Task: estimate the PBE0 result for defect chalcopyrite HgGa2S4 (space group I-4, No. 82).
Answer: formation energy -0.68 eV per atom

Task: estimate the HSEsol result for Ca4LaO(BO3)3 (space group Cm).
Answer: bulk modulus 106 GPa

Task: estimate the rev-vdW-DF2 result for AuCu3-type TmPt3.
Answer: lattice constant a 4.064 Å
As measured, TmPt3 (Pm-3m) has a = 4.042 Å (ordered Cu3Au type).

Q: What does DFT (r2SCAN) give for alpha-CdSO4 (space group Pmn21)?
A: The formation energy is -1.53 eV per atom.
Measurements on it find a formation enthalpy of -933.4 kJ/mol (single crystal, 298 K).

Task: estimate the HSEsol result for rhombohedral Cs4PbBr6.
Answer: theoretical least direct gap 4.65 eV
When it is measured, the optical gap is 3.9 eV (Pb2+ A-band transition energy).

Q: What does DFT (PBEsol) give for baryte (BaSO4) (remark: of the electrons alone, at long wavelengths)?
A: The refractive index is 1.71 and the birefringence is 0.0170.
Experiment gives it a refractive index of 1.637 (barite, at 589 nm, mean index) and a size of the birefringence of 0.012 (barite, at 589 nm, approximate value).

Q: What does r2SCAN0 give for tetragonal CeB4 (space group P4/mbm, No. 127)?
A: The net magnetic moment is 0.20 μB per atom.

Q: What does RPBE give for orthorhombic Ba2GdInSe5 (space group Cmc21, No. 36)?
A: The lattice constant a is 4.373 Å, the lattice constant b is 19.628 Å and the lattice constant c is 13.700 Å.
In experiments on it, a = 4.269, b = 18.79, c = 13.269 Å (153 K, diffraction, on the paper's own axes).

Task: estimate the r2SCAN-L result for tiemannite (HgSe).
Answer: volume 30.3 Å³ per atom
In experiments on it, the volume is 28.07 Å³/atom (diffraction).

Task: estimate the B3LYP result for Hf2SnC MAX phase.
Answer: isotropic shear modulus 77.2 GPa, isotropic Young's modulus 195 GPa, isotropic Poisson's ratio 0.261, elastic constant C11 235 GPa, elastic constant C12 85.3 GPa and elastic constant C13 85.5 GPa
Measurements on it find a Young's modulus of 237 GPa.

Task: estimate the DFT (r2SCAN) result for post-perovskite CaPtO3.
Answer: isotropic shear modulus 80.2 GPa, isotropic Young's modulus 208 GPa, elastic constant C11 372 GPa, elastic constant C12 101 GPa, elastic constant C13 68.7 GPa and elastic constant C44 71.3 GPa

Task: estimate the LAK result for matlockite-type PbBrF.
Answer: isotropic shear modulus 17.0 GPa, isotropic Young's modulus 44.9 GPa, isotropic Poisson's ratio 0.324, elastic constant C11 77.7 GPa, elastic constant C12 39.2 GPa and elastic constant C13 35.2 GPa

Task: estimate the r2SCAN0 result for zinc-blende CuI.
Answer: volume 27.8 Å³ per atom
When it is measured, the volume is 29.08 Å³/atom (diffraction).

Q: What does revPBE+D3 give for C15 LaPt2?
A: The net magnetic moment is 0.00 μB per atom.

Task: estimate the hybrid DFT (HSE06) result for rock-salt LiF.
Answer: bulk modulus 74 GPa
As measured, it has a bulk modulus of 70 GPa (300 K).

Q: What does HSE06, corrected for spin-orbit coupling give for anglesite (PbSO4)?
A: The theoretical band gap is 5.07 eV.

Q: What does vdW-DF3-opt2 give for tetragonal BiOBr (space group P4/nmm)?
A: The formation energy is -1.24 eV per atom.
As measured, it has a formation enthalpy of -297 kJ/mol.

Task: estimate the vdW-DF2 result for rhombohedral MnPSe3 (space group R-3, No. 148).
Answer: lattice constant a 6.604 Å and lattice constant c 20.805 Å
Experimentally, it has a = 6.38, c = 20.023 Å (295 K, powder X-ray diffraction).

Task: estimate the PBE+D3 result for α-PbAlO(BO3).
Answer: elastic constant C33 148 GPa, elastic constant C44 86.7 GPa and elastic constant C66 55.1 GPa

Q: What does PBE0 give for trigonal (NH4)6Sb4(SO4)3F12 (space group P3, No. 143) (remark: it relaxed far from the starting structure)?
A: The theoretical band gap is 6.32 eV.

Q: What does optB88-vdW give for beta-LiGaO2?
A: The lattice constant a is 5.435 Å, the lattice constant b is 6.385 Å and the lattice constant c is 5.057 Å.
Experimentally, it has a = 5.406, c = 5.013 Å (on the paper's own axes).

Q: What does r2SCAN+D3 give for antifluorite Mg2Si?
A: The lattice constant a is 6.298 Å.
Experimentally, Mg2Si (Fm-3m) has a = 6.338 Å (antifluorite, 298 K).

Q: What does r2SCAN+rVV10, corrected for spin-orbit coupling give for rhombohedral Ni3TeO6 (space group R3, No. 146)?
A: The theoretical band gap is 1.68 eV.
In experiments on it, the band gap is 2.6 eV (single crystal, optical transmittance).

Task: estimate the BLYP result for Zn2MoO4(SeO3) (space group P21) (remark: it relaxed far from the starting structure).
Answer: volume 18.2 Å³ per atom
Measurements on it find a volume of 13.87 Å³/atom (293 K, diffraction).